Cu<sub>2</sub>MnS<sub>3</sub>SeSi in Cm by DFT (PBEsol) -> largest single-site spin moment (m<sub>max</sub>) 4.112 Bohr magnetons
AmClO in P4/nmm, uniaxial strain ε = +0.75% along [110] by mBEEF -> largest single-site spin moment (m<sub>max</sub>) 6.140 Bohr magnetons
NiO<sub>6</sub>Sr<sub>2</sub>W in I4/m, uniaxially strained by +2% along [001], zero transverse strain by DFT (r2SCAN) -> largest single-site spin moment (m<sub>max</sub>) 1.692 Bohr magnetons; vs experiment: unstrained NiO6Sr2W (tetragonal B-site ordered double perovskite, I4/m): ordered moment = 1.9 μB (for Ni, 1.5 K, neutron powder diffraction)
ErGa<sub>4</sub>Hf<sub>2</sub> in I4/mmm by DFT (PBEsol) -> largest single-site spin moment (m<sub>max</sub>) 2.548 Bohr magnetons
C14H24N2NiO15P4 in C2/c by r2SCAN+rVV10 -> largest single-site spin moment (m<sub>max</sub>) 1.684 Bohr magnetons
MgCuMo2O8 in P2 by DFT (r2SCAN) -> largest single-site spin moment (m<sub>max</sub>) 0.687 Bohr magnetons
In<sub>3</sub>MnSr in Pm-3m, uniaxial strain ε = +2% along [001] by N12-SX -> largest single-site spin moment (m<sub>max</sub>) 3.004 Bohr magnetons
CsMnO<sub>4</sub>Rb<sub>2</sub> in I-42m by DFT (PBEsol) -> largest single-site spin moment (m<sub>max</sub>) 1.395 Bohr magnetons
FeLa<sub>2</sub>MgO<sub>6</sub> in R-3 by hybrid DFT (HSE06) -> largest single-site spin moment (m<sub>max</sub>) 1.943 Bohr magnetons
Gd3AsO7 in C2221 by DFT (r2SCAN) -> largest single-site spin moment (m<sub>max</sub>) 6.746 Bohr magnetons
CrHfF6 in I4/mmm, spins alternating (001) planes by SCAN+rVV10 -> largest single-site spin moment (m<sub>max</sub>) 3.754 Bohr magnetons
Cd<sub>3</sub>MnS<sub>3</sub>Se in Amm2 by PBEsol+SOC -> largest single-site spin moment (m<sub>max</sub>) 4.254 Bohr magnetons, maximum on-site orbital magnetic moment (absolute value) 0.003 Bohr magnetons
BaNpO<sub>3</sub> in Pm-3m by PBEsol+U -> largest single-site spin moment (m<sub>max</sub>) 2.622 Bohr magnetons
CrNa<sub>6</sub>S<sub>4</sub> in P6<sub>3</sub>mc, magnetic ordering: ferromagnetic by hybrid DFT (HSE06) -> largest single-site spin moment (m<sub>max</sub>) 3.535 Bohr magnetons
MnN<sub>2</sub>Se<sub>2</sub> in C2/m, magnetic configuration: parallel by hybrid DFT (HSE06) -> largest single-site spin moment (m<sub>max</sub>) 3.626 Bohr magnetons
MnGeSe4 in P2/m, spins ferromagnetic by hybrid DFT (HSE06) -> largest single-site spin moment (m<sub>max</sub>) 3.581 Bohr magnetons
CoCsF<sub>7</sub>Zr in Cmcm by DFT (r2SCAN) -> largest single-site spin moment (m<sub>max</sub>) 2.770 Bohr magnetons
CsMoBr6 in R-3m by HSEsol -> largest single-site spin moment (m<sub>max</sub>) 0.917 Bohr magnetons
Ba<sub>3</sub>Gd<sub>2</sub>Se<sub>6</sub> in I4/mmm, constrained to the Ba<sub>3</sub>Lu<sub>2</sub>Se<sub>6</sub> lattice by PBEsol+SOC -> largest single-site spin moment (m<sub>max</sub>) 6.729 Bohr magnetons, maximum on-site orbital magnetic moment (absolute value) 0.043 Bohr magnetons
Rb2PuO2Cl4 in C2/m, +2.4% biaxial strain in the (001) plane by mBEEF -> largest single-site spin moment (m<sub>max</sub>) 2.101 Bohr magnetons, ΔE vs. the undeformed cell 1.781 meV/atom, average in-plane stress (tensile positive) 0.518 GPa
Ag<sub>2</sub>Cr<sub>2</sub>S<sub>6</sub>Sn in C2/m, C2/m-ordered, unlike-pair fraction 33% by DFT (r2SCAN) -> largest single-site spin moment (m<sub>max</sub>) 3.078 Bohr magnetons
CaCu<sub>3</sub>Ge<sub>3</sub>O<sub>12</sub>Si in R-3 by DFT (r2SCAN) -> largest single-site spin moment (m<sub>max</sub>) 0.685 Bohr magnetons
CrCuS<sub>3</sub>Sr in Cmcm, magnetic configuration: parallel by PBEsol+U -> largest single-site spin moment (m<sub>max</sub>) 2.991 Bohr magnetons
CrSnO2 in P63/mmc, spins up-up-down-down by DFT-LDA -> largest single-site spin moment (m<sub>max</sub>) 2.776 Bohr magnetons, E − E(FM start) 1.752 meV per Cr atom
FeNaS<sub>2</sub> in I-42d, constrained to the AgFeS<sub>2</sub> lattice by DFT (PBEsol) -> largest single-site spin moment (m<sub>max</sub>) 2.530 Bohr magnetons
F<sub>6</sub>MgV in C2/m, (100)-plane biaxial strain: +2%, cell clamped out of plane by hybrid DFT (HSE06) (remark: doubtful) -> largest single-site spin moment (m<sub>max</sub>) 0.823 Bohr magnetons, ΔE vs. the undeformed cell 2.369 meV/atom, average in-plane stress (tensile positive) 1.471 GPa
O<sub>9</sub>RuSr<sub>3</sub>TiZr in Amm2 by HISS -> largest single-site spin moment (m<sub>max</sub>) 1.374 Bohr magnetons
Bi<sub>3</sub>H<sub>4</sub>MnNS<sub>6</sub> in R3 by hybrid DFT (HSE06) -> largest single-site spin moment (m<sub>max</sub>) 4.614 Bohr magnetons
TlMnF3 in Pm-3m, -1% uniaxial strain along [001] by DFT (PBEsol) -> largest single-site spin moment (m<sub>max</sub>) 4.475 Bohr magnetons, E<sub>MAE</sub> (easy axis > 0) 0.001 meV/atom, K<sub>MCA</sub> (> 0 for an easy axis) 0.010 MJ/m³, element-resolved orbital moment for the most magnetic element -0.001 Bohr magnetons, ΔE vs. the undeformed cell 0.508 meV/atom, σ (uniaxial, tension positive) -0.872 GPa; vs experiment: unstrained TlMnF3 (cubic perovskite, Pm-3m): ordered moment = 4.9 μB (for Mn, 4.2 K, neutron diffraction)
CrN<sub>5</sub>Nb<sub>2</sub>Ti<sub>2</sub> in R-3m, R-3m-ordered, unlike-pair fraction 14% by hybrid DFT (HSE06) -> largest single-site spin moment (m<sub>max</sub>) 2.428 Bohr magnetons
CaCoLa<sub>2</sub>O<sub>6</sub> in R-3 by HSE12 -> largest single-site spin moment (m<sub>max</sub>) 1.080 Bohr magnetons
Cm<sub>3</sub>CdO<sub>4</sub> in R-3m by PBEsol+SOC -> largest single-site spin moment (m<sub>max</sub>) 6.335 Bohr magnetons, maximum on-site orbital magnetic moment (absolute value) 0.155 Bohr magnetons